First-principles data

ScHfCo2 (#221) by DFT-PBEsol (remark: doubtful: it includes the strain energy of another functional's geometry) -> E − E(Fm-3m ordering) -3.906 meV atom⁻¹
SnSi2 (I4/mmm) by DFT-PBEsol -> density of electronic states g(E) within roughly 0.2 eV on either side of the Fermi level 0.468 states/eV per atom, average Fermi velocity 11.92 10⁵ m/s
IrPtGeSi (#6), -1% (010) biaxial strain by DFT-PBE -> atomic volume 15.5 Å3/atom
Ti3Mn (#65) by PET-OMat-S (machine-learned potential) -> E_f -0.02 eV per atom
Hf2Zr3NbN6 (#156) by DFT-PBE -> atomic volume 11.7 Å3/atom
Sn2CdZnO4 (P4/mmm) by SevenNet-0 (machine-learned potential) -> bulk modulus 119 GPa
Ga3AlN2P2 (#156) by PET-OMat-S (machine-learned potential) -> bulk modulus 98 GPa
cadmium telluride by DFT-PBEsol -> Voigt-Reuss-Hill Poisson ratio ν_VRH 0.345, speed of sound (longitudinal, polycrystalline) 3.237 km/s, speed of sound (shear waves, polycrystal) 1.573 km/s, Θ_D (elastic) 162.7 K; vs experiment: Poisson's ratio = 0.4, longitudinal speed of sound = 3.35 km/s (zincblende), transverse speed of sound = 1.7 km/s (zincblende, 300 K), Debye temperature = 164 K (sphalerite, 0 K)
SnPbSiO6 (#3) by MACE-MPA-0 (machine-learned potential) -> atomic volume 20.0 Å3/atom
ordered Na0.5Li0.5S (#194), +2.25% (0001) biaxial strain by DFT (LDA) -> atomic volume 18.7 Å3/atom
InGaAl2S6 (#164) by PBE+D2 -> orientationally averaged effective hole mass (harmonic average) 0.329 m₀
Zr2CN (#123), +2.4% (001) biaxial strain by DFT-PBE -> strain component in the direction normal to (001) -1.003 %
Ag2PdSn (#6), constrained to the Ag2CuSn lattice by DFT-PBE -> mean nearest-neighbour (NN) spacing 2.833 Å, average Pd-site bond length (12 nearest neighbors) 2.927 Å
selenium (#152), +4.5% [11-20]/[1-100] shear strain by DFT (LDA) -> computed minimum vertical band gap 0.201 eV; vs experiment: unstrained Se (P3221): smallest direct gap = 1.95 eV (at an unstated temperature)
SbTe (P63/mmc), started as wurtzite by PET-OMAD-S (machine-learned potential) -> E_f 0.19 eV per atom
CdI2-type hafnium diselenide, (0001) in-plane biaxial strain of +3%, no out-of-plane cell relaxation by PET-OMat-S+D3(BJ) (machine-learned potential) -> energy relative to the unstrained structure 19.24 meV atom⁻¹, mean in-plane normal stress in the tension-positive convention 3.968 GPa
Bi2RuFeO6 (#25) by DFT-PBE (remark: doubtful) -> E_f -1.00 eV per atom
YAlGe (#63) by SCAN -> density of electronic states g(E) within roughly 0.2 eV on either side of the Fermi level 0.255 states/eV per atom
CuTlSe2 (I-42d), +1.5% biaxial strain in the (001) plane by MACE-MPA-0 (machine-learned potential) -> atomic volume 26.8 Å3/atom; vs experiment: unstrained CuTlSe2 (I-42d): volume = 24.81 Å³/atom (diffraction)
Cd3MgS2Se2 (#156) by MACE-MPA-0 (machine-learned potential) -> lowest zone-center optical phonon frequency (negative if imaginary) 30.62 cm-1
Mg4SSeTe2 (#111), +1% (001) biaxial strain by GW (G₀W₀@PBE) -> computed minimum vertical band gap 3.079 eV
ordered GaP0.5As0.5 (#115), -0.5% (100) biaxial strain by DFT-r2SCAN -> atomic volume 21.3 Å3/atom
NiMnSb (#119), constrained to the CuMnSb lattice by DFT-PBEsol -> mean nearest-neighbour (NN) spacing 2.588 Å, average Ni-site bond length (8 nearest neighbors) 2.588 Å
ScB2N3 (C2/m) by HSEsol -> computed band gap E_g 0.00 eV